| crystal | symmetry | case | method | remark | result | measured |
|---|---|---|---|---|---|---|
| carborundum (SiC) | No. 166 | - | PBE0@PBE | - | calculated band gap 1.85 eV | SiC (hexagonal, P63mc): band gap = 3.26 eV |
| Cd2MgZnTe4 | No. 40 | - | DFT-PBE | - | volume 34.1 Å³/atom | - |
| ordered Sn0.25Ge0.375Si0.375 | No. 8 | uniaxially strained by -0.8% along [001] | DFT (r2SCAN) | - | volume 24.4 Å³/atom | - |
| ordered Sc0.8In0.2N | No. 71 | +0.8% equibiaxial strain in (010) | DFT-PBE | - | volume 11.9 Å³/atom | - |
| TiMoAl2 | No. 47 | - | DFT-PBEsol | - | density 5.386 g/cm³; mean distance to the nearest neighbour 2.700 Å; lattice constant a 2.724 Å; lattice constant b 4.101 Å; lattice constant c 5.460 Å; mean distance from the Mo site to its 12 nearest neighbours 2.777 Å | - |
| Cs2Se | P63/mmc | at 0.5 GPa | DFT-PBEsol | - | calculated smallest direct gap 1.855 eV | - |
| Pb6Se5Te | P3m1 | - | SevenNet-0 (machine-learned potential) | without LO-TO splitting | highest zone-center phonon 131 cm-1 | - |
| Cd5ZnS6 | No. 146 | -2% equibiaxial strain in (0001) | MACE-MPA-0 (machine-learned potential) | - | volume 24.5 Å³/atom | - |
| YRu3Si2 | P6/mmm | -2% biaxial strain in the (0001) plane | DFT-PBEsol | - | energy relative to the unstrained cell 9.854 meV/atom; mean in-plane stress, positive in tension -4.516 GPa | - |
| Tl3VSe4 | No. 217 | - | r2SCAN+rVV10 | doubtful | hole mass (harmonic mean over directions) 0.861 m_e | - |
| Co2Pt2TiGe | No. 187 | - | DFT-PBEsol | - | density of states within about 0.2 eV of the Fermi level 0.801 states/eV per atom; spin polarisation near the Fermi level -15.58 %; largest spin moment on one atom 1.112 μB | - |
| InGaNAs | No. 156 | uniaxially strained by +2.4% along [11-20] | DFT-PBEsol | - | calculated band gap 0.00 eV | - |
| B2 ruthenium monoaluminide | No. 221 | - | DFT-PBE | - | density of states within about 0.2 eV of the Fermi level 0.820 states/eV per atom; mean Fermi velocity 5.413 10⁵ m/s | - |
| Hf4AgZnAl6 | C2/m | +1.5% shear strain between [010] and [100] | rev-vdW-DF2 | - | calculated band gap 0.00 eV | - |
| ordered Mg0.25Zn0.75O | No. 115 | uniaxially strained by +1.5% along [110] | MACE-MPA-0 (machine-learned potential) | without LO-TO splitting | highest zone-center phonon 563 cm-1 | - |
| zinc silicon nitride (ZnSiN2) | No. 160 | +2.4% equibiaxial strain in (0001) | DFT (r2SCAN) | - | calculated band gap 0.83 eV | - |
| Ge2SbGaTe5 | No. 156 | -0.5% equibiaxial strain in (0001) | DFT (LDA) | - | density of states within about 0.2 eV of the Fermi level 0.283 states/eV per atom | - |
| PbSnAs2 | No. 160 | +0.8% equibiaxial strain in (0001) | SevenNet-l3i5+D3(BJ) (machine-learned potential) | - | volume 33.6 Å³/atom | - |
| HgSn2 | No. 225 | - | DFT-PBE | without LO-TO splitting | highest zone-center phonon 85 cm-1 | - |
| FeCoNi | No. 156 | [0001] axis strained by +3%, remaining dimensions unchanged | SevenNet-l3i5 (machine-learned potential) | - | energy relative to the unstrained cell 14.06 meV/atom; uniaxial stress, positive in tension 12.77 GPa | - |
| MoMn3O8 | P2/m | +1% biaxial strain in the (001) plane | DFT-PBE | - | volume 10.0 Å³/atom | - |
| Pt2Au2CdGe | No. 187 | under 3 GPa pressure | DFT-PBE | - | change in volume -2.031 % | - |
| ordered SnSe0.5Te0.5 | No. 166 | - | DFT-PBE | - | volume 30.3 Å³/atom | - |
| MnP-type platinum monogermanide | - | uniaxially strained by -1% along [010] | DFT-PBE | - | density of states within about 0.2 eV of the Fermi level 0.260 states/eV per atom; energy relative to the unstrained cell 0.603 meV/atom; uniaxial stress, positive in tension -1.088 GPa | - |
| LiBiHf2O6 | No. 12 | +1.6% equibiaxial strain in (001) | DFT-PBE | - | energy relative to the unstrained cell 3.056 meV/atom; mean in-plane stress, positive in tension 2.141 GPa | - |
| ZrHfSiO6 | No. 3 | [010] axis strained by +4.5%, remaining dimensions unchanged | DFT-PBEsol | - | uniaxial stress, positive in tension 5.067 GPa | - |
| CuIn | No. 221 | - | optB88-vdW | doubtful: it includes the strain energy of another functional's geometry | energy relative to the Imma structure 46.11 meV/atom | - |
| MoTaS3Se | No. 187 | - | DFT-PBE | doubtful: it includes the strain energy of another functional's geometry | formation energy -0.86 eV/atom | - |
| InGa3Se3S | P3m1 | +1.5% biaxial strain in the (0001) plane | PET-OMAD-S+D3(BJ) (machine-learned potential) | - | energy relative to the unstrained cell 3.446 meV/atom; mean in-plane stress, positive in tension 1.564 GPa | - |
| MgCoO2 | No. 156 | - | DFT-PBE | not the ground state; doubtful: the gap is so narrow that the bands may be inverted | hole mass (harmonic mean over directions) 0.954 m_e | - |
| MgHgHF3 | Cmcm | - | SevenNet-0 (machine-learned potential) | - | volume 14.2 Å³/atom | - |
| 2H-metallic silver | - | - | DFT (r2SCAN) | - | volume 17.4 Å³/atom | volume = 17.81 Å³/atom (diffraction) |